Calculated properties

## tetragonal ordered FeSe₀.₅Te₀.₅ (P4mm)
LDA results
magnetization M: 1.05 μ_B/atom

## MnRuCo2Pb2 (P-3m1), +0.75% uniaxial strain along [1-100]
revPBE results
magnetization M: 0.94 μ_B/atom

## hexagonal CrWSb₂Cl₂ (P6̄m2)
SCAN results
magnetization M: 0.67 μ_B/atom

## tetragonal Cr₂HF (P4̄m2), at 6 GPa
PBE results
remark: not the ground state
magnetization M: 0.99 μ_B/atom

## CsCl-type HgMn (Pm3̄m), +3% biaxial strain in the (111) plane
LDA results
magnetization M: 0.00 μ_B/atom

## Nb3VSe6 (P6322)
PBEsol results
magnetization M: 0.20 μ_B/atom

## orthorhombic Ni₂Pt (Immm)
rSCAN results
magnetization M: 0.67 μ_B/atom

## monoclinic NiPdLa₄O₈ (C2/m)
HSE06 results
remark: not the ground state
magnetization M: 0.14 μ_B/atom

## L12 FeNi3 (Pm-3m)
LDA results
magnetization M: 1.15 μ_B/atom
observed: saturation moment per atom = 1.183 μB (magnetic induction)

## orthorhombic MnNa₅O₄ (Pmn2₁), spins ferromagnetic
PW91 results
magnetization M: 0.40 μ_B/atom

## monoclinic CoRb₂Se₂O₆ (C2/m)
r2SCAN results
magnetization M: 0.00 μ_B/atom

## monoclinic Ni₃Fe₃Se₈ (C2/m), -4.5% biaxial strain in the (001) plane, other dimensions held
optB88-vdW results
magnetization M: 0.08 μ_B/atom